First-principles data

| formula | space group | system | measured | functional | remark | result |
|---|---|---|---|---|---|---|
| ordered Mg0.5Zn0.5O | P3m1 | - | - | PBEsol+D3 | - | formation energy -2.16 eV per atom |
| W2ZnC | R-3m | - | - | PET-OMAD-S (machine-learned potential) | - | elastic constant C44 63.67 GPa; Poisson's ratio (Hill average) 0.361; longitudinal speed of sound in a polycrystal 4.549 km/s; transverse speed of sound in a polycrystal 2.122 km/s; elastic Debye temperature 304.1 K |
| Ba2Bi2O5 | Ima2 | -3% equibiaxial strain in (001) | - | HSE | doubtful: two programs disagree under PBEsol | longest distance from Bi to its first shell of neighbours 2.660 Å |
| ZrPdCuIn | F-43m | - | - | r²SCAN | - | density of states within about 0.4 eV of the Fermi level 0.403 states/eV per atom |
| Zr2V2SiGe | I4mm | - | - | PET-OMat-S (machine-learned potential) | - | formation energy -0.71 eV per atom |
| KMn2H7 | Cmmm | - | - | r²SCAN | - | formation energy -0.08 eV per atom |
| GdSF | P4/nmm | - | volume = 16.75 Å³/atom (diffraction) | r²SCAN | - | volume 16.8 Å³ per atom |
| Li2CuPS4 | I-42m | - | - | MACE-MPA-0 (machine-learned potential) | - | volume 18.8 Å³ per atom |
| Li2TiBr6 | P-31m | - | - | rev-vdW-DF2 | - | elastic constant C13 4.51 GPa; elastic constant C33 26.04 GPa; elastic constant C44 5.20 GPa; Poisson's ratio (Hill average) 0.252 |
| ordered AlP0.5As0.5 | P-4m2 | - | - | GFN1-xTB (tight binding) | - | volume 21.5 Å³ per atom |
| ZrCrAl6 | P4/mmm | - | - | PET-OMat-S (machine-learned potential) | - | bulk modulus 103 GPa |
| In9SnBi2 | P4/mmm | -1% equibiaxial strain in (001) | - | GGA-PBEsol | - | volume 26.6 Å³ per atom |